Simulation summary

trigonal ordered LiSr0.5Ca0.5Sb (P-3m1, #164) by DFT-PBEsol -> volume per atom 25.4 Å³ per atom
monoclinic AgAu3Sn (Cm, #8) by DFT-r2SCAN -> volume per atom 18.6 Å³ per atom
L11 PdAg (R-3m, #166) by DFT-r2SCAN -> volume per atom 15.9 Å³ per atom
InGa3AsSb3 (Cm), at 6 GPa by DFT-r2SCAN -> volume per atom 21.5 Å³ per atom
GaAl3SbAs3 (R3m), -2.4% uniaxial strain along [1-100] by DFT-HSE06 -> volume per atom 24.1 Å³ per atom
tetragonal ordered Zn0.5Cd0.5Te (P-4m2, #115), 3:3 superlattice by bond-order (force field) -> volume per atom 30.6 Å³ per atom
monoclinic ordered Hg0.4Zn0.6S0.6Te0.4 (Cm, #8) by Stillinger-Weber (force field) -> volume per atom 24.9 Å³ per atom
tetragonal BeCdO2 (I-42d, #122) by DFT-r2SCAN -> volume per atom 10.4 Å³ per atom
monoclinic NbB4 (C2/m, #12) by DFT-PBEsol (remark: doubtful: it relaxed to a cell whose proportions differ from the given one's by over 8%) -> volume per atom 9.0 Å³ per atom
ScTiS (P4/nmm) by SevenNet-0 (machine-learned potential) -> volume per atom 17.9 Å³ per atom
tetragonal ordered Sr0.5Ca0.5NiSi (P4mm, #99) by OFR2 -> volume per atom 19.5 Å³ per atom
rhombohedral Al7PAs4Sb2 (R3m, #160) by PET-MAD-S 1.6 (machine-learned potential) -> volume per atom 24.3 Å³ per atom
rhombohedral SrAg2Zn (R-3m, #166) by MACE-MPA-0 (machine-learned potential) -> volume per atom 24.9 Å³ per atom
monoclinic Sr2Zr3O8 (C2/m, #12) by DFT-PBEsol -> volume per atom 15.1 Å³ per atom
monoclinic SrV2O6 (strontium metavanadate) (C2/m, #12), biaxial ε_∥ = +0.8%, (010) plane by CHGNet 0.3.0+D3(BJ) (machine-learned potential) -> volume per atom 13.3 Å³ per atom; vs observed: unstrained SrV2O6 (Pnma): volume = 12.49 Å³/atom (diffraction)
orthorhombic KNaO (Cmce, #64) by DFT-r2SCAN -> volume per atom 19.5 Å³ per atom
SrPd2Si2 (I4/mmm) by TPSS -> volume per atom 18.4 Å³ per atom
WN (Pm-3m), -2% biaxial strain in the (001) plane by MACE-MPA-0 (machine-learned potential) -> volume per atom 11.5 Å³ per atom; vs observed: unstrained WN (P-6m2): volume = 10.23 Å³/atom (diffraction)
Ga6N2P3As (P3m1), +1% biaxial strain in the (0001) plane by r2SCAN-L -> volume per atom 17.9 Å³ per atom
tetragonal BaInN (P4/nmm, #129) by DFT-r2SCAN -> volume per atom 24.0 Å³ per atom
hexagonal RbIF2 (P6_3/mmc, #194) by DFT-HSE06 -> volume per atom 29.9 Å³ per atom
cubic ordered Ga0.75Al0.25Sb (P-43m, #215) by PBEsol+D3(BJ) -> volume per atom 28.2 Å³ per atom
rhombohedral In2SnS (R-3m, #166) by DFT (LDA) -> volume per atom 23.9 Å³ per atom
rhombohedral LiCdSeCl (R3m, #160) by DFT-r2SCAN -> volume per atom 26.0 Å³ per atom